First-principles data

Crystal, Space group, Method, Remark, Highest-frequency Γ mode without LO–TO splitting [1/cm], experiment
scheelite-type CaMoO4, I41/a, PBE+D3, without LO-TO splitting, 871, highest zone-centre phonon = 877 cm⁻¹ (Raman spectroscopy)